{"compound": "Ba2PI", "space_group": "R-3m", "system": "(11-20) face, t_film = 11.7 Å", "method": "vdW-DF-C09", "IP [eV]": 2.6}
{"compound": "InGaF6", "space_group": "P-31c", "system": "neutral In-on-Ga antisite, 48-atom cell, from the pure elements", "method": "r²SCAN+D3(BJ)", "formation enthalpy [eV]": 0.6}
{"compound": "SrAg2SbAs", "space_group": "P4/nmm", "system": "(100) surface, 4.6 Å film", "method": "HISS", "WF [eV]": 4.5}
{"compound": "Mg2Ge2SbAs2P", "space_group": "C2", "method": "DFT (LDA)", "ΔE_f [eV per atom]": -0.2}
{"compound": "AgCo2S4", "space_group": "I41/amd", "system": "Se dopant on a S site (SeS), 1 out of 16", "method": "hybrid DFT (HSE06)", "substitutional energy [eV]": 0.1}
{"compound": "AlCo3", "space_group": "P-6m2", "system": "(11-20) face, t_film = 5.1 Å", "method": "PET-OMat-S (machine-learned potential)", "γ_surf [J/m²]": 2.0}
{"compound": "Ga2Ni8Sb", "system": "(001)-oriented film, film thickness ~11 Å, plane indexed on the ordered lattice", "method": "hybrid DFT (HSE06)", "calculated E_gap [eV]": 0.0}
{"compound": "TaIr", "space_group": "Pmma", "system": "(001) surface, 4.8 Å film", "method": "HSE12s", "WF [eV]": 4.6}
{"compound": "VFe2Pd2Pt4", "space_group": "Cm", "method": "DFT (r2SCAN)", "remark": "doubtful", "ΔE_f [eV per atom]": -0.4}
{"compound": "Sn3Au8Ca3", "space_group": "P-1", "system": "neutral O interstitial defect (O(i)), 28-atom supercell, elemental reference states", "method": "DFT (r2SCAN)", "formation enthalpy [eV]": -2.3}
{"compound": "GaIn3P4", "space_group": "P-4m2", "system": "neutral In vacancy (VIn) (site 1 of 2), simulation box of 32 atoms", "method": "WC", "calculated widest band gap in the vicinity of the Fermi level [eV]": 0.533, "calculated gap between the highest occupied and lowest unoccupied levels [eV]": 0.000, "expt.": "In0.75Ga0.25P (P63mc): band gap 1.6 eV (nanostructure, 10 K, photoluminescence assigned to band-to-band emission)"}
{"compound": "ZnLa2N2", "space_group": "I4/mmm", "system": "O dopant on a N site (ON), 1 out of 10", "method": "hybrid DFT (HSE06)", "remark": "doubtful: the cells may differ in a second way, such as a distortion that only some of them made, so their differences needn't come from the stated change", "density of electronic states g(E) within roughly 0.4 eV on either side of the Fermi level [states/eV per atom]": 0.209}